PBEsol predicts that Al [P6/mmm] has a lowest optical phonon at the zone centre (negative if imaginary) of -78.87 cm⁻¹. PBEsol predicts that Rb3AgI4 (rubidium silver iodide) [Cmmm] has a lowest optical phonon at the zone centre (negative if imaginary) of -46.21 cm⁻¹, a mean electronic relative permittivity of 3.432 and a long-wavelength refractive index (mean over directions) of 1.852. PBEsol predicts that Ga5AlP6 (gallium aluminum phosphide) [P3m1] has a lowest optical phonon at the zone centre (negative if imaginary) of 48.25 cm⁻¹, a mean lattice thermal conductivity at 300 K of 62.07 W/(m K), a lattice thermal conductivity across the c axis at 300 K of 71.02 W/(m K) and a mean lattice thermal conductivity at 300 K with a single isotope of each element of 65.17 W/(m K). PET-MAD-S 1.6 (machine-learned potential) predicts that InGaPSb [R3m] (on the lattice of InGaAsSb) has a lowest optical phonon at the zone centre (negative if imaginary) of 36.11 cm⁻¹. PBEsol predicts that HfNb3Ru2N6 [P3m1] has a lowest optical phonon at the zone centre (negative if imaginary) of -240.9 cm⁻¹. r2SCAN predicts that CsLiCd3O4 [Cm] has a lowest optical phonon at the zone centre (negative if imaginary) of 57.10 cm⁻¹. PBEsol gives Be2Zn3CdSe2Te4 [C2] a lowest optical phonon at the zone centre (negative if imaginary) of 43.77 cm⁻¹. PBEsol predicts that wurtzite CdS [P63mc] (ε_[0001] = -1%, uniaxial) has a lowest optical phonon at the zone centre (negative if imaginary) of 41.32 cm⁻¹, a mean lattice thermal conductivity at 300 K of 14.09 W/(m K), a lattice thermal conductivity across the c axis at 300 K of 14.13 W/(m K), a lattice thermal conductivity along the c axis at 300 K of 14.00 W/(m K) and a mean lattice thermal conductivity at 300 K with a single isotope of each element of 14.82 W/(m K). Experimentally, unstrained CdS (P63mc) has a thermal conductivity of 20 W/(m K) (283 K, handbook value). Experimentally, unstrained CdS (greenockite, P63mc) has a thermal conductivity of 14 W/(m K) (in the basal plane). Experimentally, unstrained CdS (wurtzite, P63mc) has a thermal conductivity of 0.2 W/(cm K) (along c). rev-vdW-DF2 gives SiAsS [P-1] (+1.2% uniaxial strain along [100]) (remark: doubtful: it relaxed to a cell whose proportions differ from the given one's by over 8%) a lowest optical phonon at the zone centre (negative if imaginary) of 106.8 cm⁻¹. HSE06 predicts that Ti2Co [I4/mmm] has a lowest optical phonon at the zone centre (negative if imaginary) of 229.2 cm⁻¹. PBEsol predicts that Sr2CdH6 (strontium cadmium hydride) [Fm-3m] has a lowest optical phonon at the zone centre (negative if imaginary) of -174.3 cm⁻¹ and a birefringence (extraordinary less ordinary index) of 0.000. r2SCAN predicts that HP3-SiS2 (ε_biax = -1.6% in the (110) plane) has a lowest optical phonon at the zone centre (negative if imaginary) of 124.9 cm⁻¹, a mean lattice thermal conductivity at 300 K of 14.75 W/(m K), a lattice thermal conductivity across the c axis at 300 K of 13.42 W/(m K), a lattice thermal conductivity along the c axis at 300 K of 17.42 W/(m K) and a mean lattice thermal conductivity at 300 K with a single isotope of each element of 15.04 W/(m K). LDA predicts that MgCd2HgTe4 (magnesium cadmium mercury telluride) [P-42m] (at 2 GPa) has a lowest optical phonon at the zone centre (negative if imaginary) of 15.10 cm⁻¹. PBEsol gives Al2NP [R3m] (at 2.5 GPa) a lowest optical phonon at the zone centre (negative if imaginary) of 145.9 cm⁻¹. rVV10 predicts that intermetallic Ta2NbIr [Fm-3m] has a lowest optical phonon at the zone centre (negative if imaginary) of 141.2 cm⁻¹. HSE06 predicts that BaSrNb2O6 (barium strontium niobium oxide) [Fm-3m] (at 5 GPa) has a lowest optical phonon at the zone centre (negative if imaginary) of 99.16 cm⁻¹. optB88-vdW predicts that KIrS2 (potassium iridium sulfide) [P-3m1] has a lowest optical phonon at the zone centre (negative if imaginary) of 105.3 cm⁻¹. EAM (force field) predicts that intermetallic PdCu4 [I4/m] has a lowest optical phonon at the zone centre (negative if imaginary) of 134.7 cm⁻¹. PBEsol gives ScAlCO [P63mc] a lowest optical phonon at the zone centre (negative if imaginary) of 121.4 cm⁻¹, a mean lattice thermal conductivity at 300 K of 25.51 W/(m K), a lattice thermal conductivity across the c axis at 300 K of 27.20 W/(m K), a lattice thermal conductivity along the c axis at 300 K of 22.13 W/(m K) and a mean lattice thermal conductivity at 300 K with a single isotope of each element of 25.53 W/(m K). MACE-MPA-0 (machine-learned potential) gives Hf4AuGeN2 [P-6m2] a lowest optical phonon at the zone centre (negative if imaginary) of 41.40 cm⁻¹. PBEsol gives intermetallic Re2FeSn3 [Cmmm] a lowest optical phonon at the zone centre (negative if imaginary) of 30.24 cm⁻¹. PET-MAD-S 1.6 (machine-learned potential) gives Sc3As2S [Immm] (ε_biax = -1% in the (100) plane) a lowest optical phonon at the zone centre (negative if imaginary) of 107.8 cm⁻¹. SevenNet-l3i5 (machine-learned potential) predicts that CdYAl4 [Immm] has a lowest optical phonon at the zone centre (negative if imaginary) of 52.02 cm⁻¹. HSE06 predicts that intermetallic W2IrNi [Pmm2] (under uniaxial strain of +3% in the [100] direction, other dimensions fixed) has a lowest optical phonon at the zone centre (negative if imaginary) of 74.55 cm⁻¹. PET-OMat-S (machine-learned potential) gives intermetallic NbIrNiAl [F-43m] a lowest optical phonon at the zone centre (negative if imaginary) of 39.09 cm⁻¹. r2SCAN gives Sr2Nb2Se7 (strontium niobium selenide) [Cmc21] a lowest optical phonon at the zone centre (negative if imaginary) of -66.21 cm⁻¹. PBEsol gives intermetallic NiPt3 [Pm-3m] (at the lattice parameters of TaPt3) a lowest optical phonon at the zone centre (negative if imaginary) of 96.07 cm⁻¹. HSE06 predicts that TlZnInCl6 (thallium zinc indium chloride) [P312] has a lowest optical phonon at the zone centre (negative if imaginary) of 34.92 cm⁻¹. PBEsol predicts that GaAl4N2As3 [R3m] (ε_biax = -0.75% in the (0001) plane) has a lowest optical phonon at the zone centre (negative if imaginary) of 44.75 cm⁻¹. r2SCAN gives InGa3P3Sb [Pm] (+4.5% [010]/[100] shear strain) a lowest optical phonon at the zone centre (negative if imaginary) of 50.08 cm⁻¹. Stillinger-Weber (force field) gives Hg2Zn4TeSSe4 [C2] (+2.4% [100]/[010] shear strain) a lowest optical phonon at the zone centre (negative if imaginary) of 63.14 cm⁻¹. PET-OMat-S (machine-learned potential) predicts that intermetallic MnRuPdAl [F-43m] (at the lattice parameters of MnRuNiAl) has a lowest optical phonon at the zone centre (negative if imaginary) of 203.9 cm⁻¹.